crystal & symmetry & case & method & remark & result & experimental value \\
\hline
tetragonal BeS$_{4}$Zn$_{3}$ & P$\bar{4}$m2 & - & PBEsol & - & elastic Debye temperature 407.4 K & - \\
tetragonal Hf$_{3}$Pd & P4/mmm & - & PBEsol & - & energy of formation -0.37 eV per atom & - \\
hexagonal Si$_{2}$Y & P6/mmm & -0.8% uniaxial deformation along [0001] & PET-MAD-S 1.6 (machine-learned potential) & - & energy relative to the unstrained cell 0.490 meV/atom; uniaxial stress, positive in tension -1.051 GPa & - \\
tetragonal In$_{2}$NaSbTe$_{2}$ & I$\bar{4}$m2 & - & CAM-B3LYP & - & theoretical smallest direct gap 3.244 eV & - \\
Te3Se5O18 & R3 & - & r2SCAN+D3(BJ) & - & energy of formation -0.69 eV per atom & - \\
monoclinic C$_{2}$NbTaW & P2/m & - & PET-MAD-S 1.6 (machine-learned potential) & - & energy of formation -0.51 eV per atom & - \\
rhombohedral H$_{6}$PdSr & R$\bar{3}$m & - & PBEsol+SOC & - & volume 9.9 Å³ per atom & - \\
monoclinic Ga$_{2}$S$_{3}$Te$_{2}$ & C2/m & - & r2SCAN+rVV10 & doubtful & hole mass (harmonic mean over directions) 0.227 m_e & - \\
Mn2CoGe & F-43m & - & PBEsol+SOC & doubtful & net moment 0.73 μB per atom & saturation moment per atom 0.7475 μB (polycrystal, 5 K, SQUID) \\
trigonal InLiTe$_{2}$ & P$\bar{3}$m1 & under 2 GPa & r2SCAN & - & lowest optical phonon at the zone centre (negative if imaginary) 90.18 cm⁻¹ & - \\
tetragonal AlZr$_{2}$ & I4/mcm & - & r2SCAN+rVV10 & - & energy of formation -0.37 eV per atom & - \\
monoclinic AsAu$_{2}$Ca$_{4}$P & P2/m & - & HSE06 & - & theoretical smallest direct gap 0.428 eV & - \\
CdZnSSe & R3m & - & PBEsol on HSE06 bands with spin–orbit coupling & - & electron mobility at 300 K (mean over directions) 480.3 cm²/(V s); electron mobility at 300 K (in the basal plane) 467.5 cm²/(V s); electron mobility at 300 K (along c) 505.9 cm²/(V s); electron mobility at 300 K (along the stress) 505.9 cm²/(V s); electron mobility at 300 K (across the stress, on average) 467.5 cm²/(V s); hole mobility at 300 K (mean over directions) 60.99 cm²/(V s) & - \\
CoSi2Al6 & P-62m & - & SevenNet-0 (machine-learned potential) & - & shear modulus (Hill average) 12.02 GPa; Young's modulus (Hill average) 34.39 GPa; elastic constant C11 129.2 GPa; elastic constant C12 92.01 GPa; elastic constant C13 64.86 GPa; elastic constant C33 82.41 GPa & - \\
tetragonal MgZnZr & P4/nmm & - & HSE06 & - & lowest optical phonon at the zone centre (negative if imaginary) 82.77 cm⁻¹ & - \\
RhAu3 & Pm-3m & - & SCAN+rVV10 & - & density of states within about 0.4 eV of the Fermi level 0.932 states/eV per atom; energy of mixing from Au and Rh in the Fm-3m structure 145.0 meV/atom & - \\
tetragonal AgAsO$_{4}$Zn & I$\bar{4}$ & - & PBEsol & - & lowest optical phonon at the zone centre (negative if imaginary) 47.89 cm⁻¹ & - \\
tetragonal AuMgSe$_{4}$Zn$_{2}$ & I$\bar{4}$2m & biaxial ε$_{∥}$ = +2.4%, (001) plane & r2SCAN & without LO-TO splitting & top optical phonon 279 cm⁻¹ & - \\
monoclinic C$_{2}$SSe$_{2}$Ta$_{4}$Te & Cm & - & r2SCAN+D3(BJ) & - & energy of formation -0.89 eV per atom & - \\
tetragonal AlMoNi$_{2}$ & P4/mmm & under +3% shear between [110] and [001] & SCAN & - & density of states within about 0.2 eV of the Fermi level 0.764 states/eV per atom; mean Fermi velocity 3.693 10⁵ m/s & - \\
monoclinic Ca$_{6}$S$_{2}$Se$_{3}$Te & C2/m & - & LDA & doubtful: it includes the strain energy of another functional's geometry & energy of mixing from Ca2SeTe and Ca2SeS in the R-3m structure 19.56 meV/atom & - \\
tetragonal Co$_{4}$Cu$_{3}$Ti & I4/mmm & - & PBEsol & - & volume 11.2 Å³ per atom & - \\
tetragonal Na$_{2}$S$_{4}$SnSr & I$\bar{4}$2m & - & PBEsol & - & volume 22.5 Å³ per atom & Na2S4SnSr (R3c): volume 24.32 Å³/atom (296 K, diffraction) \\
LiPd2Sn & Fm-3m & - & LAK & - & density of states within about 0.2 eV of the Fermi level 0.397 states/eV per atom; mean Fermi velocity 8.948 10⁵ m/s & - \\